First-principles data

AlAuW2 in I4/mmm, #139 by DFT (PBEsol) → cell volume per atom 15.6 A^3/atom
Bi2CF2 in P-3m1 by r2SCAN meta-GGA → bulk elastic modulus 79 GPa
ordered Sr0.5Ca1.5IrAgN in Pmma, #51 by r²SCAN+SOC → cell volume per atom 20.0 A^3/atom
Ba3MnO4 in R-3c by TASK → largest single-site spin moment (m_max) 4.168 μB
Rh2Si2U in P4/nmm, #129 by PBEsol+SOC → net magnetic moment μ 0.17 μB/atom
BiCsHIn in P3m1, #156 by DFT (PBEsol) (remark: doubtful: the gap is so narrow that the bands may be crossed or inverted) → theoretical band gap 0.10 eV
ordered In0.75Al0.25Sb0.25P0.5As0.25 in Ima2, #46, ε_biax = +2% in the (001) plane by r2SCAN meta-GGA → energy difference ΔE with respect to the unstrained lattice 5.694 meV atom⁻¹, average of the two in-plane principal stresses (tension taken as positive) 1.656 GPa
Ba2MgSrTe4 in P2/m, #10 by DFT-LDA (remark: doubtful) → conduction-band effective mass 0.19 m_e
MnN2W in P6_3/mmc, #194 by SevenNet-0 (machine-learned potential) → E_f -0.39 eV atom⁻¹
Co4Cu3Fe in Pmmm, #47, ε_biax = +2% in the (100) plane by r2SCAN meta-GGA → net magnetic moment μ 1.30 μB/atom
MgSSeSn in P6_3mc, #186, keeping the CdSnSSe lattice by rev-vdW-DF2 → strong optical absorption onset E_onset at 10 μm⁻¹ 2.028 eV, optical reflectance for 589 nm light 32.80 %, refractive index n (λ = 589 nm) 3.574, extinction coefficient k at 589 nm 0.594, refractive index n (λ = 193 nm) 1.537, extinction coefficient k at 193 nm 1.813
BaLa5S8 in I-4, #82 by r2SCAN meta-GGA → electronic DOS in a window of about ±0.4 eV centered on the Fermi energy 0.620 states/eV per atom, G_VRH 32.74 GPa, VRH Young's modulus 85.04 GPa, single-crystal elastic constant C11 120.7 GPa, single-crystal elastic constant C12 45.57 GPa, single-crystal elastic constant C13 43.87 GPa
Ba2HfO6Ta in P4/mmm, #123 by DFT (PBEsol) → E_f -3.26 eV atom⁻¹
BaF2 in P63/mmc, at 16 GPa by WC → strong optical absorption onset E_onset at 10 μm⁻¹ 7.333 eV, optical reflectance for 589 nm light 7.825 %, refractive index n (λ = 589 nm) 1.777, extinction coefficient k at 589 nm 0.000, refractive index n (λ = 193 nm) 2.036, extinction coefficient k at 193 nm 0.001 [experimental value: BaF2 (CaF2 structure, Fm-3m) at ambient pressure: refractive index = 1.474 (at 589 nm)]
ordered Ta0.25Nb0.75Ni2Cu in Fmm2, #42, pressurized to 10 GPa by r2SCAN meta-GGA → a 8.480 Å, b 10.27 Å, c lattice constant 8.723 Å, crystallographic density Dx 10.35 g cm⁻³, nearest-neighbor distance averaged over all atoms 2.462 Å, shortest Ni–neighbor distance in the first coordination shell 2.445 Å
CaGa4YZn2 in Amm2, #38 by r2SCAN meta-GGA → theoretical band gap 0.00 eV
ordered In0.4Al0.6P in R3m, #160 by DFT (PBEsol) → directionally averaged hole effective mass (harmonic mean) 0.301 m_e
Au3V in I4/mmm, #139 by MACE-MPA-0 (machine-learned potential) (remark: not the ground state) → lowest ω_opt(Γ) (< 0 if imaginary) 78.99 1/cm
FeNb6Sb2 in P-62m, #189 by HSE06 hybrid DFT → single-crystal elastic constant C33 266.7 GPa, single-crystal elastic constant C44 68.23 GPa, polycrystalline Poisson's ratio ν (Hill average) 0.325, isotropic aggregate VP 5.685 km s⁻¹, transverse wave speed cT in a polycrystalline solid 2.894 km s⁻¹, Debye temperature (elastic) 369.4 K
AgNCO in Cmcm by N12-SX → theoretical Eg (direct) 3.371 eV
Ge2Ir3SiV3 in P-62m, #189 by r²SCAN-L (remark: doubtful: it includes the strain energy of another functional's geometry) → E_f -0.44 eV atom⁻¹
In3Pt4Y2 in P-3m1, #164 by DFT-LDA → electronic DOS in a window of about ±0.2 eV centered on the Fermi energy 0.473 states/eV per atom
NiAs-type NbS, +1.5% axial strain in the [1-100] direction by DFT (PBEsol) → cell volume per atom 15.2 A^3/atom [experimental value: unstrained NbS (P63/mmc): volume = 15.42 Å³/atom (diffraction)]
Co3Mn in P4/mmm, #123 by MEAM (force field) → single-crystal elastic constant C44 112.2 GPa, polycrystalline Poisson's ratio ν (Hill average) 0.379